First-principles data

compound  space group  system  functional  remark  result  expt.
ScInGa2N4  C2/m  -  HSE  -  heat of formation -0.44 eV per atom  -
rhombohedral TaMoCN  R3m  on the lattice of TaNbCN  optB88-vdW  -  computed band-gap energy 0.00 eV  -
rhombohedral silver sodium tin chloride (AgNaSn2Cl6)  R3  -  GGA-PBEsol  -  electron effective mass m* 0.94 m₀  -
stannite Cu2ZnSiTe4  I-42m  -  LDA  -  V/N 25.4 Å^3/atom  -
Ca2PbSe3  P-3m1  -  WC  -  electron effective mass m* 0.22 m₀  -
Zn6S3Se2Te  P31m  -  GGA-PBEsol  without LO-TO splitting  highest Γ-point phonon frequency 303 cm-1  -
rhombohedral bismuth gallium selenide (Bi3GaSe6)  R3m  -  HSE06+D3(BJ)  without LO-TO splitting  highest Γ-point phonon frequency 216 cm-1  -
hexagonal InFeO3  -  at 3 GPa  GGA-PBEsol  not the ground state; doubtful; without LO-TO splitting  highest Γ-point phonon frequency 688 cm-1  -
tetragonal GaBP2  P-4m2  -  optPBE-vdW  -  lowest optical phonon frequency at Γ (imaginary shown as negative) 168.5 cm-1  -
CdZn4Se4Te  R3m  -  r²SCANh+SOC  -  V/N 24.9 Å^3/atom  -
LiF  Fm-3m  -0.8% biaxial strain in the (110) plane  r²SCAN  -  V/N 7.8 Å^3/atom  unstrained LiF (Fm-3m): volume = 8.17 Å³/atom (diffraction)
triclinic ScAsS3Se  P1  on the lattice of GaAsS3Se  GGA-PBEsol  without LO-TO splitting  highest Γ-point phonon frequency 384 cm-1  -